At the DFT-r2SCAN level, InAlN2 (R-3m) (at 6 GPa) (remark: without LO-TO splitting) shows a highest-frequency Γ mode without LO–TO splitting of 658 cm-1.
In the lab, CaCuO2 (infinite-layer, P4/mmm) shows a highest zone-centre phonon of 573 cm⁻¹ (film, 300 K, infrared reflectivity). At the DFT-HSE06 level, tetragonal CaCuO2 (P4/mmm, #123) (-1.5% [110] uniaxial strain) (remark: without LO-TO splitting) shows a highest-frequency Γ mode without LO–TO splitting of 620 cm-1.
At the PET-OMat-S (machine-learned potential) level, tetragonal EuFCl (P4/nmm, #129) (remark: without LO-TO splitting) shows a highest-frequency Γ mode without LO–TO splitting of 290 cm-1.
At the DFT-r2SCAN level, beta-molybdenum monoboride (Cmcm, #63) (ε_biax = +0.8% in the (001) plane) (remark: without LO-TO splitting) shows a highest-frequency Γ mode without LO–TO splitting of 705 cm-1.